Simulation summary

gamma-MoC (space group P-6m2) by GGA-PBEsol (remark: without LO-TO splitting) => highest-frequency Γ mode without LO–TO splitting 609 cm^-1
rock-salt TaC (space group Fm-3m), at 15 GPa by r²SCAN (remark: without LO-TO splitting) => highest-frequency Γ mode without LO–TO splitting 586 cm^-1
AlB2-type LuB₂ (space group P6/mmm, No. 191) by GGA-PBEsol (remark: without LO-TO splitting) => highest-frequency Γ mode without LO–TO splitting 703 cm^-1
tetragonal Cd₂ZnTe₃ (space group I4̄m2, No. 119) by PET-OMAD-S (machine-learned potential) (remark: without LO-TO splitting) => highest-frequency Γ mode without LO–TO splitting 177 cm^-1
hcp Zr, at 4.5 GPa by PET-OMAD-S (machine-learned potential) (remark: without LO-TO splitting) => highest-frequency Γ mode without LO–TO splitting 180 cm^-1
tetragonal HfSiC₂ (space group P4̄m2, No. 115) by AM05 (remark: without LO-TO splitting) => highest-frequency Γ mode without LO–TO splitting 749 cm^-1
VCoSi (space group F-43m) by PET-OMAD-S (machine-learned potential) (remark: without LO-TO splitting) => highest-frequency Γ mode without LO–TO splitting 366 cm^-1
TlInS₂-II by GGA-PBEsol (remark: without LO-TO splitting) => highest-frequency Γ mode without LO–TO splitting 268 cm^-1
trigonal AlWCN (space group P3m1, No. 156) by GGA-PBEsol (remark: without LO-TO splitting) => highest-frequency Γ mode without LO–TO splitting 760 cm^-1
TiNbC2 (space group I41/amd) by GGA-PBEsol (remark: without LO-TO splitting) => highest-frequency Γ mode without LO–TO splitting 634 cm^-1
normal spinel MgAl₂O₄, -3% biaxial strain in the (001) plane by GGA-PBEsol (remark: without LO-TO splitting) => highest-frequency Γ mode without LO–TO splitting 768 cm^-1; vs lab value: unstrained MgAl2O4 (cubic spinel, Fd-3m): highest zone-centre phonon 782 cm⁻¹ (single crystal, Raman spectroscopy)
fluorite CdF₂ (space group Fm3̄m, No. 225), on the lattice of CaF2 by PBEsol+D3 (remark: without LO-TO splitting) => highest-frequency Γ mode without LO–TO splitting 305 cm^-1; vs lab value: unstrained CdF2 (Fm-3m): highest zone-centre phonon 315 cm⁻¹ (300 K, Raman scattering)
rhombohedral ScYN₂ (space group R3m, No. 160) by GGA-PBEsol (remark: without LO-TO splitting) => highest-frequency Γ mode without LO–TO splitting 594 cm^-1
rock-salt CsBr (space group Fm3̄m, No. 225) by GGA-PBEsol (remark: without LO-TO splitting) => highest-frequency Γ mode without LO–TO splitting 73 cm^-1; vs lab value: CsBr (Pm-3m): highest zone-centre phonon 76.39 cm⁻¹ (measured phonon dispersion)
TlSe-type TlInTe₂ by GGA-PBEsol (remark: without LO-TO splitting) => highest-frequency Γ mode without LO–TO splitting 183 cm^-1
cubic Li₂CuGe (space group F4̄3m, No. 216) by PET-OMAD-S (machine-learned potential) (remark: without LO-TO splitting) => highest-frequency Γ mode without LO–TO splitting 425 cm^-1
tetragonal TaCo₂Ag (space group P4/mmm, No. 123) by r²SCAN (remark: without LO-TO splitting) => highest-frequency Γ mode without LO–TO splitting 264 cm^-1
tetragonal Ga₂AlNAs₂ (space group I4̄m2, No. 119) by GGA-PBEsol (remark: without LO-TO splitting) => highest-frequency Γ mode without LO–TO splitting 456 cm^-1
MgGeN2 (space group P3m1), -0.8% biaxial strain in the (0001) plane by GGA-PBEsol (remark: without LO-TO splitting) => highest-frequency Γ mode without LO–TO splitting 825 cm^-1
cubic Mg₂Sn by GGA-PBEsol (remark: without LO-TO splitting) => highest-frequency Γ mode without LO–TO splitting 217 cm^-1; vs lab value: highest zone-centre phonon 221 cm⁻¹ (antifluorite, ceramic, 300 K, Raman spectroscopy)
cubic Mg₂Si (space group Fm3̄m, No. 225) by PBEsol+D3(BJ) (remark: without LO-TO splitting) => highest-frequency Γ mode without LO–TO splitting 304 cm^-1; vs lab value: highest zone-centre phonon 266.9 cm⁻¹ (300 K, infrared-active TO mode)
B2 PdCu (space group Pm3̄m, No. 221), +2% uniaxial strain along [110] by GGA-PBEsol (remark: without LO-TO splitting) => highest-frequency Γ mode without LO–TO splitting 229 cm^-1
3C-SiC (space group F-43m), +2.4% uniaxial strain along [110] by GGA-PBEsol (remark: without LO-TO splitting) => highest-frequency Γ mode without LO–TO splitting 788 cm^-1; vs lab value: unstrained SiC (3C (zinc blende), F-43m): highest zone-centre phonon 797.5 cm⁻¹ (292 K, FTIR reflectance)
rhombohedral HgZnSeTe (space group R3m, No. 160) by GGA-PBEsol (remark: without LO-TO splitting) => highest-frequency Γ mode without LO–TO splitting 175 cm^-1